Simulation summary

Formula & Space group & System & Theory & Result & experiment \\
\hline
MgSnTe$_2$ & R$\bar{3}$m, no. 166 & at 1 GPa & r²SCAN & lattice constant a 4.333 Å; lattice constant c 42.64 Å; density 5.723 g/cm³; mean distance to the nearest neighbour 3.041 Å; shortest distance from Te to its first shell of neighbours 2.982 Å; longest distance from Te to its first shell of neighbours 3.160 Å & - \\
GePt & R$\bar{3}$m, no. 166 & - & r²SCAN & lattice constant a 4.031 Å; lattice constant c 15.00 Å; density 12.63 g/cm³; mean distance to the nearest neighbour 2.464 Å & - \\
GaMg$_2$O$_6$Pt & R3, no. 146 & - & r²SCAN & lattice constant a 5.104 Å; lattice constant c 13.56 Å; density 6.667 g/cm³; mean distance to the nearest neighbour 1.966 Å; mean distance from Mg to its 6 nearest neighbours 2.083 Å & - \\
Ir2SbAsSe2 & P21 & -0.75% uniaxial strain along [001] & r²SCAN & lattice constant a 6.114 Å; lattice constant b 6.114 Å; lattice constant c 6.068 Å; density 10.82 g/cm³; mean distance to the nearest neighbour 2.503 Å; shortest distance from Sb to its first shell of neighbours 2.570 Å & - \\
PbCl2 & P21/m & +1.5% biaxial strain in the (100) plane & HSE & lattice constant a 5.512 Å; lattice constant b 4.630 Å; lattice constant c 7.685 Å; density 4.993 g/cm³; mean distance to the nearest neighbour 2.892 Å; shortest distance from Pb to its first shell of neighbours 2.890 Å & unstrained PbCl2 (cotunnite, Pnma): density = 5.85 g/cm³ \\
Pd2CuAl3 & P-3m1 & - & r²SCAN & lattice constant a 4.271 Å; lattice constant c 5.242 Å; density 7.167 g/cm³; mean distance to the nearest neighbour 2.597 Å & - \\
K2NiF4-type Ca$_2$O$_4$Si & - & - & HSE & lattice constant a 3.567 Å; lattice constant c 11.62 Å; density 3.868 g/cm³; mean distance to the nearest neighbour 1.940 Å; shortest distance from Si to its first shell of neighbours 1.783 Å; longest distance from Si to its first shell of neighbours 1.801 Å & a = 3.564, c = 11.66 Å (powder); Ca2O4Si (phase not stated): density = 3.27 g/cm³ \\
LiO & C2/m, no. 12 & -1.2% uniaxial strain along [010] & r²SCAN & lattice constant a 5.645 Å; lattice constant b 3.435 Å; lattice constant c 3.874 Å; density 2.192 g/cm³; mean distance to the nearest neighbour 1.726 Å; shortest distance from O to its first shell of neighbours 1.515 Å & unstrained LiO (P63/mmc): density = 2.3 g/cm³ \\
Ag$_2$S$_2$Sr & P$\bar{3}$m1, no. 164 & - & r²SCAN & lattice constant a 4.283 Å; lattice constant c 7.020 Å; density 5.471 g/cm³; mean distance to the nearest neighbour 2.724 Å & - \\
Ir3WO8 & Immm & - & r²SCAN & lattice constant a 6.296 Å; lattice constant c 6.474 Å; density 11.32 g/cm³; mean distance to the nearest neighbour 1.961 Å & - \\
Ag$_2$GeS$_2$Te & Cmc2$_1$, no. 36 & - & HSE & lattice constant a 12.10 Å; lattice constant b 7.295 Å; lattice constant c 6.942 Å; density 5.203 g/cm³; mean distance to the nearest neighbour 2.386 Å; shortest distance from S to its first shell of neighbours 2.195 Å & - \\
Ba$_2$LaO$_6$Zr & C2/m, no. 12 & -0.8% uniaxial strain along [010] & r²SCAN & lattice constant a 10.69 Å; lattice constant b 6.117 Å; lattice constant c 6.258 Å; density 5.945 g/cm³; mean distance to the nearest neighbour 2.243 Å; shortest distance from Zr to its first shell of neighbours 2.097 Å & - \\
ordered Mg$_{0.75}$Zn$_{0.25}$O & Pm$\bar{3}$m, no. 221 & - & r²SCAN & lattice constant a 4.218 Å; density 4.475 g/cm³; mean distance to the nearest neighbour 2.109 Å; shortest distance from O to its first shell of neighbours 2.109 Å; longest distance from O to its first shell of neighbours 2.109 Å & - \\
tetragonal LaO$_4$V & I4$_1$/amd, no. 141 & at 1.5 GPa & r²SCAN & lattice constant a 7.427 Å; lattice constant c 6.530 Å; density 4.681 g/cm³; mean distance to the nearest neighbour 1.833 Å; shortest distance from V to another atom 1.708 Å & LaO4V (I41/amd) at ambient pressure: a = 7.458, c = 6.542 Å (X-ray diffraction) \\
B20 PtAl & P213 & +1.2% uniaxial strain along [111] & r²SCAN & lattice constant a 4.886 Å; density 12.65 g/cm³; mean distance to the nearest neighbour 2.601 Å; shortest distance from Pt to its first shell of neighbours 2.598 Å; longest distance from Pt to its first shell of neighbours 2.654 Å; mean transverse strain -0.380 % & unstrained PtAl (FeSi type, P213): a = 4.866 Å; unstrained PtAl (P213): density = 12.8 g/cm³ (X-ray) \\
Ag$_2$CdSSnTe$_3$ & Cm, no. 8 & - & r²SCAN & lattice constant a 8.780 Å; lattice constant b 8.970 Å; lattice constant c 7.687 Å; density 5.712 g/cm³; mean distance to the nearest neighbour 2.617 Å; β of the conventional cell 124.2 ° & - \\